{"formula": "AlB2-type NbB2", "case": "+2% uniaxial strain along [0001], other dimensions held", "xc": "LDA", "density of states within about 0.2 eV of the Fermi level [states/eV per atom]": 0.353, "mean Fermi velocity [10⁵ m/s]": 8.127}
{"formula": "GeSiCSn", "sg": "Pmm2", "xc": "GGA-PBEsol", "density of states within about 0.2 eV of the Fermi level [states/eV per atom]": 0.290}
{"formula": "ScPb2NbO6", "sg": "Amm2", "xc": "MS2", "volume [Å³/atom]": 13.9}
{"formula": "ordered Mg0.5Zn0.5SnO2", "sg": "Pmmm", "xc": "MACE-MPA-0 (machine-learned potential)", "formation energy [eV/atom]": -1.36}
{"formula": "ordered ZnGa0.5Al1.5O4", "sg": "Cm", "case": "-1.5% biaxial strain in the (001) plane", "xc": "GGA-PBE", "longest distance from Al to its first shell of neighbours [Å]": 2.101, "strain normal to the (001) plane [%]": 1.746}
{"formula": "ordered KTa0.5Nb0.5O3", "sg": "P4mm", "case": "+1% biaxial strain in the (001) plane", "xc": "HSE06@PBE", "calculated band gap [eV]": 3.41, "experiment": "unstrained KTa0.5Nb0.5O3 (alloy): band gap 3.6 eV"}
{"formula": "MoCoSr2O6", "sg": "Fm-3m", "xc": "LDA+U", "density of states within about 0.2 eV of the Fermi level [states/eV per atom]": 0.395, "spin polarisation near the Fermi level [%]": -100, "largest spin moment on one atom [μB]": 2.709}
{"formula": "Ta", "sg": "Fm-3m", "xc": "GGA-PBEsol", "density [g/cm³]": 16.52, "mean distance to the nearest neighbour [Å]": 2.952, "lattice constant a [Å]": 4.174, "shortest distance from Ta to another atom [Å]": 2.952, "experiment": "Ta (Im-3m): density 16.654 g/cm³ (given as specific gravity)"}
{"formula": "Fe2In4O9", "sg": "Pbam", "xc": "PBE+U", "magnetic moment [μB/atom]": 0.00}
{"formula": "FeNd2O4", "sg": "I4/mmm", "xc": "SevenNet-0 (machine-learned potential)", "elastic constant C44 [GPa]": 30.95, "Poisson's ratio (Hill average)": 0.335, "longitudinal speed of sound in a polycrystal [km/s]": 5.578, "transverse speed of sound in a polycrystal [km/s]": 2.780, "elastic Debye temperature [K]": 381.6}
{"formula": "Mo2S3Se", "sg": "Imm2", "xc": "rev-vdW-DF2", "formation energy [eV/atom]": -0.95}
{"formula": "PbTaPCl", "case": "two-dimensional crystal", "xc": "r²SCAN", "remark": "doubtful", "work function [eV]": 4.01}
{"formula": "columbite-type SnO2", "xc": "rigid-ion Morse (force field)", "lowest optical phonon at the zone centre (negative if imaginary) [cm⁻¹]": 160.3}
{"formula": "ZrHf2GeO8", "sg": "P2/m", "case": "-1.5% biaxial strain in the (001) plane", "xc": "r²SCAN", "volume [Å³/atom]": 11.6}
{"formula": "Ni3Pd", "sg": "Cmmm", "case": "-0.5% uniaxial strain along [001]", "xc": "PW91", "magnetic moment [μB/atom]": 0.59, "experiment": "unstrained Ni0.75Pd0.25 (alloy, Fm-3m): saturation moment per atom 0.59 μB"}
{"formula": "MgF2", "sg": "Imma", "case": "started as Imma", "xc": "LDA", "calculated band gap [eV]": 6.15, "experiment": "MgF2 (P42/mnm): band gap 12.0 eV"}